Task: estimate the r2SCAN+rVV10 result for orthorhombic BaGe$_2$.
Answer: mean atomic volume 29.9 Å³/atom
In the lab, BaGe2 (I41/amd) shows a volume of 27.93 Å³/atom (diffraction).

Task: estimate the r2SCAN meta-GGA result for HMgRh (#51).
Answer: mean atomic volume 11.0 Å³/atom

Task: estimate the r2SCAN meta-GGA result for NaGaO2 (R-3m).
Answer: mean atomic volume 10.3 Å³/atom
Measurements on NaGaO2 (Pna21) find a volume of 13.12 Å³/atom (diffraction).

Q: What does r2SCAN meta-GGA give for CdF$_3$Rb (#186)?
A: The mean atomic volume is 19.5 Å³/atom.

Task: estimate the r2SCAN+rVV10 result for HgS$_2$Tl$_2$ (#14) (spin-unpolarized).
Answer: mean atomic volume 27.6 Å³/atom

Q: What does HSE06+D3 give for Cl$_6$HfHg$_3$ (#148)?
A: The mean atomic volume is 27.8 Å³/atom.

Task: estimate the r2SCAN meta-GGA result for OsTa$_2$V$_3$ (#166).
Answer: mean atomic volume 15.1 Å³/atom

Task: estimate the r2SCAN meta-GGA result for wurtzite-derived N$_2$TiZn.
Answer: mean atomic volume 12.0 Å³/atom